First-principles data

| Compound | Space group | Case | lab value | Method | Remark | Result |
|---|---|---|---|---|---|---|
| Ge₆Sn₁₇ | I4̄3m, No. 217 | - | - | DFT-r2SCAN | - | rigidity modulus 24 GPa; Young's modulus 61 GPa |
| tin disulfide | P3̄m1, No. 164 | temperature: 300 | - | Boltzmann equation in PET-MAD, on a structure that the potential relaxed and DFT didn't | - | average lattice thermal conductivity at room temperature from the Boltzmann transport equation with a machine-learned potential 10.06 W/(m·K); phonon thermal conductivity in the direction of highest conductivity at room temperature from Boltzmann transport calculations with an ML potential 14.88 W/(m·K); lattice thermal conductivity along the least conductive direction at room temperature (BTE, machine-learned potential) 0.41 W/(m·K); ratio of largest to smallest principal lattice thermal conductivity at room temperature from the phonon Boltzmann equation with a machine-learnt potential 36.31; directionally averaged lattice thermal conductivity κL of the isotopically pure crystal at room temperature from the phonon BTE with an ML potential 10.22 W/(m·K); mean relative phonon linewidth at room temperature (BTE, machine-learning potential) 2.20 % |
| manganese thiogallate | I4̄, No. 82 | - | MnGa2S4 (C2/c): volume 20.77 Å³/atom (diffraction) | DFT-HSE06 | - | cell volume per atom 22 Å³ per atom |
| HgO₂Sr | R3̄m, No. 166 | - | - | an optimally tuned hybrid (PBE-based) | - | tuned fraction of short-range exact exchange 24.6 %; spread of the WF selected for tuning 1.43 Å² |
| CrCu₃HoO₁₂Ti₃ | R3̄, No. 148 | temperature: 300 | - | DFT-HSE06 | without scattering by spins | phonon thermal conductivity in the direction of highest conductivity at room temperature from HSE06 Boltzmann transport calculations 3.43 W/(m·K); direction-averaged LTC in the isotopically pure limit at room temperature (phonon BTE at the HSE06 level) 3.45 W/(m·K); a-axis lattice thermal conductivity at room temperature (BTE, HSE06) 3.43 W/(m·K); HSE06-BTE κl ∥ b at room temperature 3.43 W/(m·K); lattice thermal conductivity along the c axis at room temperature (BTE, HSE06) 3.41 W/(m·K) |
| TiV2C3 | Immm | spin-orbit: if heavy | - | isotropic Eliashberg theory in r2SCAN | - | r2SCAN-based isotropic Migdal–Eliashberg critical temperature corrected for spin-orbit interaction where applicable 9.0 K |
| TlBaYSi3O9 | P-1 | - | - | DFT-r2SCAN | - | bulk elastic modulus 88 GPa |
| CaSnTe₂ | C2/m, No. 12 | (201) facet | - | r2SCAN+rVV10 | - | surface energy σ 0.5 J/m^2 |
| NdS₂Tl | R3̄m, No. 166 | carriers: electrons | - | PBEsol, with HSE06's band energies | - | μe (best axis, full e–ph matrix elements) 17 cm² V⁻¹ s⁻¹; basal-plane electron mobility (tetragonal, trigonal or hexagonal crystal) 17 cm² V⁻¹ s⁻¹; μe ∥ c in a uniaxial crystal 8 cm² V⁻¹ s⁻¹; n-type weighted mobility μn(md*/m0)^(3/2) 66 cm² V⁻¹ s⁻¹; τm (electrons) 9 fs; abs(S) at ne = 10¹⁸ cm⁻³ (same model) 610 uV/K |
| ZnInGaSnO6 | R3 | - | - | DFT-HSE06 | - | cell volume per atom 11 Å³ per atom |
| Li3Ba2NbN4 | Cc | - | - | r2SCAN with the gap of HSE06, with independent particles | - | maximum principal index of refraction at λ = 450 nm 2.61 |
| GeNbSi₃W | P4mm, No. 99 | - | - | DFT-r2SCAN | - | bulk elastic modulus 196 GPa |
| AsCuSe₂ | Pnma, No. 62 | - | - | r2SCAN+rVV10 | - | rigidity modulus 23 GPa; Young's modulus 59 GPa |
| CuLaO₃ | Cmme, No. 67 | - | - | r2SCAN+U | - | formation energy -2.2 eV per atom |
| Ti4Ta3C4N3 | R-3m | - | - | DFT-r2SCAN | - | formation energy -1.3 eV per atom |
| Be₄O₇Se | F4̄3m, No. 216 | temperature: 300 | - | Boltzmann equation in the hybrid HSE06 | - | average κL at room temperature (HSE06, BTE) 61.73 W/(m·K); lattice thermal conductivity along the least conductive direction at room temperature (BTE, HSE06) 61.73 W/(m·K); κph anisotropy ratio (max/min, 300 K, HSE06-BTE) 1.00; mean frequency-normalised phonon linewidth at room temperature from HSE06 Boltzmann transport 0.45 %; HSE06 BTE fraction of phonon thermal conductivity arising from intermode tunneling at room temperature 1.52 % |
| N₂TeZr₂ | P6₃/mmc, No. 194 | - | - | DFT-HSE06 | - | calculated band-gap energy 0.0 eV |
| Al2O3 | Cm | - | Al2O3 (phase not stated): electronic permittivity 3.1 | DFT-r2SCAN | - | high-frequency relative permittivity 2.82; lowest zone-center optical phonon frequency 60 cm^-1; highest phonon frequency at Γ with the non-analytical term correction 993 cm^-1 |
| CuO₃Tm | Pnma, No. 62 | - | - | r2SCAN+U+rVV10 | 4f moments left out | maximum atomic magnetic moment μ_max 0.86 μ_B; saturation magnetization 0.00 T |
| bismuth ferrite | Cm, No. 8 | - | BiFeO3 (perovskite): saturation moment per atom 0.01 μB (in a saturating field, 5 K, weak ferromagnetism of canted antiferromagnet, epitaxial film, SQUID magnetometry) | r2SCAN+U | - | net magnetization 0.0 Bohr magnetons per atom |
| MnNi₃O₇ | P1̄, No. 2 | - | - | DFT-r2SCAN | the magnetic order is undecided | net magnetization 0.1 Bohr magnetons per atom |
| F₂Mg₃O₁₀S₆Si₄W₃ | P1, No. 1 | - | - | r2SCAN+rVV10 | - | formation energy -2.5 eV per atom |
| La₂Nb₂O₁₂SrW | P2₁/c, No. 14 | - | - | DFT-r2SCAN | - | cell volume per atom 14 Å³ per atom |
| RuSc₂Si | Fm3̄m, No. 225 | - | - | DFT-r2SCAN | - | formation energy -0.6 eV per atom |
| tantalum monosulfide | R3̄m, No. 166 | - | - | DFT-r2SCAN | - | calculated band-gap energy 0.0 eV |
| Cu₂P₆Si₃Sn₂ | I4̄2m, No. 121 | - | - | DFT-r2SCAN | - | net magnetization 0.0 Bohr magnetons per atom |
| NbO₂V | R3̄m, No. 166 | - | - | DFT-r2SCAN | - | cell volume per atom 11 Å³ per atom |
| Mg2HfTiN4 | R-3m | gap: HSE06, wavelength: 248, period: 100, width: 30, height: 150 | - | Meep, on PBEsol with the gap of HSE06 | - | wire-grid extinction ratio (ER) at λ = 248 nm 42.1 dB; wire-grid polarizer transmittance at 248 nm 43 % |
| HfTeSe | P3m1 | temperature: 300, bands: hse06, doping: 20 | - | r2SCAN's bands fitted to HSE06's (with spin-orbit coupling) | - | signed HSE06+SOC energy gap of the underlying bands (negative = overlap) 0.12 eV |
| CaGa₂S₂Te₂ | R3̄m, No. 166 | - | - | HSE06+D3 | - | formation energy -1.1 eV per atom |
| Ba₂CrKNbO₉Re | P3m1, No. 156 | transition: Curie | - | r2SCAN linear response, Monte Carlo | - | Curie temperature from linear response 388 K |
| CsF₇GaMn | C2, No. 5 | - | - | r2SCAN+U | - | bulk elastic modulus 46 GPa |